Crystal & Space group & Case & Theory & Remark & Result & expt. \\
\hline
CdInAlO4 & R3m & (11-20) surface, 6.6 Å film & DFT-PBEsol & - & VBM depth below vacuum 6.14 eV & - \\
GaScIn$_2$O$_6$ & R3 & - & optB88-vdW & - & directional harmonic mean hole mass ⟨1/m$_h$*⟩⁻¹ 2.101 m₀; energy relative to the composition-weighted average of GaIn$_3$O$_6$ and GaSc$_3$O$_6$ in their R3 forms 9.262 meV/atom & - \\
CuCrS$_2$ & R3m & (11$\bar{2}$0) slab, 6.9 Å thick layer & HSEsol & - & calculated bandgap energy 0.75 eV & CuCrS2 (R3m): band gap 0.83 eV (nanostructure, UV-vis-NIR absorption) \\
In$_2$GaSe$_3$ & Cm & isolated sheet, 1L nanosheet & PBE+D3(BJ) & - & conduction-band effective mass 0.17 m₀ & - \\
Ag & - & (0001) film, about 14 Å thick & DFT-PBE & - & electron work function 4.41 eV & - \\
SnSi2Ge3 & P3m1 & (11-20) surface, 4.1 Å film, hydrogen-capped & MACE-MPA-0 (machine-learned potential) & - & surface energy referenced to the bulk and molecular H$_2$ 0.158 J m-2 & - \\
YAlO$_3$ & R$\bar{3}$c & (11$\bar{2}$0) slab, 10.5 Å thick layer & HSE06@PBE & - & calculated bandgap energy 5.79 eV & - \\
Cs$_2$SnBr$_2$I$_4$ & I4/mmm & (101) slab, 20.5 Å thick layer & revPBE & - & conduction band minimum below the vacuum level 4.97 eV & - \\
CdZnS$_2$ & P3m1 & N substituting for S (N$_{\mathrm{S}}$) (next to 3 Cd and 1 Zn), 25% N-doped & PBE+D3(BJ) & doubtful: the moment doesn't fit the electron count, so bands are partly filled on this k-mesh & net spin magnetic moment per cell 0.708 Bohr magnetons; largest on-site spin moment 0.684 Bohr magnetons & - \\
ZnCl$_2$ & Pna2$_1$ & (100) slab, 6.4 Å thick layer & DFT-PBEsol & - & conduction band minimum below the vacuum level 3.04 eV & - \\
VMoN$_2$ & P$\bar{3}$m1 & (10$\bar{1}$0) slab, 4.8 Å thick layer & DFT-r2SCAN & - & surface formation energy 2.20 J m-2 & - \\
CuPt-ordered InAlP$_2$ & - & (11$\bar{2}$0) slab, 4.0 Å thick layer & AM05 & - & conduction band minimum below the vacuum level 3.48 eV & - \\
ZnBi2O6 & Pmn21 & - & MACE-MPA-0 (machine-learned potential) & - & volume 14.1 Å³/atom & - \\
Li4AgCl5 & I4/mmm & (100) surface, 7.5 Å film & DFT-PBE & - & VBM depth below vacuum 6.27 eV & - \\
Al$_5$PAs$_3$Sb & R3m & neutral Al-site vacancy (V$_{\mathrm{Al}}$) (next to 4 As), 40-atom supercell, referenced to the pure elements & PET-OMat-S (machine-learned potential) & - & defect formation energy 3.39 eV & - \\
W$_2$MoN$_3$ & Cm & (010) slab, 5.7 Å thick layer & r²SCAN+D3(BJ)-ATM & - & electron work function 4.53 eV & - \\
Mn$_2$Sb & P4/nmm & - & DFT-PBEsol & not the ground state & a-axis lattice constant 3.866 Å; lattice parameter c 6.239 Å; theoretical density 8.250 g cm⁻³; average nearest-neighbor distance 2.622 Å; shortest nearest-neighbor distance 2.607 Å & a = 4.078, c = 6.557 Å (tetragonal Cu2Sb-type), density 7 g/cm³ \\
HfZr$_2$SiO$_8$ & I$\bar{4}$ & Al substituting for Si (Al$_{\mathrm{Si}}$), 1-in-4 replacement & DFT-PBEsol & - & a-axis lattice constant 4.956 Å; lattice parameter c 10.35 Å; average nearest-neighbor distance at the 4-coordinate dopant site 1.798 Å; ΔV/V (per-atom volumes) 0.394 % & - \\
Cs2SeBr6 & Fm-3m & - & DFT-PBEsol & - & volume 33.8 Å³/atom & - \\
Al12As9SbP2 & Pm & neutral Al vacancy (site 6 of 9), 24-atom cell & DFT-PBEsol & doubtful & net spin magnetic moment per cell 0.000 Bohr magnetons; largest on-site spin moment 0.000 Bohr magnetons & - \\
Hf2TiSnS8 & P2/m & - & PET-OMAD-S+D3(BJ) (machine-learned potential) & - & B$_0$ 47 GPa & - \\
WTiO$_4$ & P2$_1$/c & (001) slab, 7.5 Å thick layer & optB88-vdW & - & density of states within about 0.2 eV of the Fermi energy 0.419 states/eV per atom & - \\
GeSi2N4 & P21/m & O substituting for N (site 3 of 4), 1 in 16 & DFT-PBE & - & net spin magnetic moment per cell 1 Bohr magnetons; largest on-site spin moment 0.744 Bohr magnetons & - \\
Zn2PCl & - & sheet & DFT-PBE & doubtful & VBM depth below vacuum 4.05 eV & - \\